Calculations on InAlN2 (P3m1) (at 5 GPa) with PBEsol (remark: without LO-TO splitting) yield a highest-frequency Γ mode without LO–TO splitting of 737 1/cm. With PBE, we obtain for Al4PAs2Sb (I-42m) (remark: without LO-TO splitting) a highest-frequency Γ mode without LO–TO splitting of 394 1/cm. Experiment gives WS2 (P63/mmc) a highest zone-centre phonon of 438 cm⁻¹ (at 300 K, by infrared reflectance, on a pressed pellet). With GFN1-xTB (tight binding), we obtain for tungsten disulfide (P6₃/mmc, No. 194) (-2% isotropic strain within the (0001) plane) (remark: without LO-TO splitting) a highest-frequency Γ mode without LO–TO splitting of 461 1/cm. When unstrained MgO (rocksalt, Fm-3m) is measured, the highest zone-centre phonon is 396.5 cm⁻¹ (single crystal, 295 K, infrared reflectance). Calculations on wurtzite magnesium oxide (P6₃mc, No. 186) (under uniaxial strain of +1.6% in the [0001] direction) with PBE (remark: doubtful; without LO-TO splitting) yield a highest-frequency Γ mode without LO–TO splitting of 518 1/cm. With PBEsol, we obtain for a two-dimensional crystal of indium monotelluride (in the InSe lattice) (remark: without LO-TO splitting) a highest-frequency Γ mode without LO–TO splitting of 225 1/cm. Calculations on Cd₂HgS₃ (P3m1, No. 156) with PBE (remark: without LO-TO splitting) yield a highest-frequency Γ mode without LO–TO splitting of 276 1/cm. With PET-OMAD-S (machine-learned potential), we obtain for LiMg₂Pt (Fm-3m, No. 225) (remark: without LO-TO splitting) a highest-frequency Γ mode without LO–TO splitting of 357 1/cm. Calculations on H₃KNb (Pm-3m, No. 221) (-1% isotropic strain within the (111) plane) with PBE (remark: without LO-TO splitting) yield a highest-frequency Γ mode without LO–TO splitting of 1344 1/cm. With PBE, we obtain for TlI-type TlCl (Cmcm) (remark: without LO-TO splitting) a highest-frequency Γ mode without LO–TO splitting of 100 1/cm. With MACE-MPA-0 (machine-learned potential), we obtain for LaMn₂O₆Sc (P-3m1, No. 164) (remark: without LO-TO splitting) a highest-frequency Γ mode without LO–TO splitting of 682 1/cm. Calculations on Ge₂PbV (P4/mmm, No. 123) with PET-OMat-S (machine-learned potential) (remark: without LO-TO splitting) yield a highest-frequency Γ mode without LO–TO splitting of 322 1/cm. Calculations on A15 V3As (Pm-3n) (+1.5% biaxial strain in the (110) plane, other dimensions held) with PBE (remark: without LO-TO splitting) yield a highest-frequency Γ mode without LO–TO splitting of 274 1/cm.